First-principles data

* Ir3RhSi2 (P-4m2), (1 1 3) facet: DFT (r2SCAN) surface energy 2.23 J/m2
* Ca2HfO4 (Pbam): DFT (r2SCAN) density ρ 5.85 g/cm3, energy relative to the most stable decomposition products 3 meV per atom, E_coh 6.67 eV per atom
* KSe4TmZr (Pnma): r²SCAN+rVV10 compression modulus 51 GPa
* Lu3MoSb2Y3 (P-62m): DFT (r2SCAN) mean atomic volume 26.9 A^3/atom
* trigonal strontium digermanide, (11-22) facet: DFT (r2SCAN) work function 3.12 eV
* Co4GeSi7 (Fd-3m): a learned potential, on slabs that it relaxed and DFT didn't area-weighted surface energy of the Wulff shape (MLIP-relaxed slabs, no DFT relaxation) 1.73 J/m2, area fraction of the dominant facet family in the Wulff shape (MLIP-relaxed slabs, no DFT relaxation) 71 %, Wulff shape flatness (MLIP-relaxed slabs, no DFT relaxation) 1, elongation of the Wulff polyhedron based on surface slabs relaxed by a machine-learned force field instead of DFT 1, equilibrium morphology sphericity (slabs optimised by ML potential, not by DFT) 0.91
* Th2Tc3CoSi4 (Ccce), (130) surface, no spin: DFT (r2SCAN) surface energy 1.79 J/m2
* As24Ba2Co7 (R-3): DFT (LDA) magnetization M 0.00 μB per atom
* AgCdAsS3 (P4322): DFT (r2SCAN) calculated minimum direct energy gap 1.62 eV [lab value: AgCdAsS3 (C2/c): band gap 2.2 eV (powder)]
* Al16Gd12La4O47 (Pm): hybrid DFT (HSE06) calculated band gap 2.93 eV
* zirconium monogermanide (ZrGe) (Fm-3m): DFT (r2SCAN) compression modulus 116 GPa
* Ca3TeO6 (P21/c): r²SCAN+rVV10 density ρ 4.46 g/cm3, energy relative to the most stable decomposition products -75 meV per atom, E_coh 5.31 eV per atom
* N12Pb4Sr11W3 (R3): hybrid DFT (HSE06) calculated band gap 1.88 eV
* Sc2Ni7 (R-3m): DFT (r2SCAN) rigidity modulus 76 GPa, modulus of elasticity 199 GPa
* Co3Ni2BeGe3 (P63/mmc), (10-13) surface: DFT (r2SCAN) surface energy 1.58 J/m2
* CdMg2O3 (P-3m1): r²SCAN+rVV10 interband spacing to the next-higher band at the electron band edge 4.16 eV, closest approach in energy of the top valence band to the next lower band around the VBM 0.00 eV, effective hole mass mh* along the direction of smallest mass 1.13 mₑ, maximum eigenvalue of the hole effective-mass tensor 2.79 mₑ, splitting between the spin-up and spin-down valence band maxima 0.00 eV, energy separation between the highest and second-highest valence bands at the VBM k-point 0.00 eV
* MgRh2IrSnGe (Pnma), (210) surface: DFT (r2SCAN) surface energy 1.31 J/m2
* Pt2PbSn (P-6m2): DFT-PBEsol magnetization M 0.00 μB per atom
* CsHf6Sb4Si6Te2 (I4/mmm), (0 0 1) facet: r²SCAN+rVV10 work function 2.08 eV
* CaInNaO4Sr (P2/m): DFT (r2SCAN) mean atomic volume 13.7 A^3/atom
* LiTbP4O12 (C2/c): DFT (r2SCAN) mean atomic volume 12.3 A^3/atom [lab value: volume 12.45 Å³/atom (293 K, diffraction)]
* AlMg2O5Sc (Cmcm): DFT (r2SCAN) mean atomic volume 9.4 A^3/atom
* As4Ga2SiZn (I-42m): G0W0 from r²SCAN (with r²SCAN's spin-orbit coupling added) calculated minimum direct band gap (G0W0+SOC) 1.81 eV, calculated difference between the direct and fundamental band gaps (G0W0+SOC) 0.00 eV
* CsSr2Nb3O10 (P4/mmm): DFT (r2SCAN) compression modulus 97 GPa
* Al8Co4Sc3 (Fm-3m): DFT (r2SCAN) largest local moment 0.97 μ_B, magnetic polarization J 0.08 T, abs(P(EF)) 20 %
* Ca2SnSrTe4 (Cm), (1 1 0) facet: DFT (r2SCAN) surface energy 0.30 J/m2
* GaO3Sc (P63/mmc): hybrid DFT (HSE06) ΔEf -2.83 eV per atom
* ClNZn2 (P-3m1): r²SCAN+D4 interlayer slip barrier per unit area 0.83 meV/Å^2, barrier height for layer gliding (at the higher-barrier gap where there are two) 0.83 meV/Å^2
* FGdI8O23Sn (P1): r²SCAN+rVV10 rigidity modulus 16 GPa, modulus of elasticity 41 GPa
* CdMg4Te5 (P21), (0 0 1) facet, against: water: r²SCAN+rVV10 (remark: about 0.4 eV more on a face of like energy) VBM depth below vacuum (semi-local functional) 6.00 eV, semilocal electron affinity χ = E_vac − EC 3.28 eV
* K4Pd3S2 (P-3m1), neutral S-site vacancy (V_S), S-rich chemical potentials: DFT (r2SCAN) energy of formation 3.77 eV
* Be3Se4Zn (I-42m): hybrid DFT (HSE06) calculated minimum direct energy gap 3.52 eV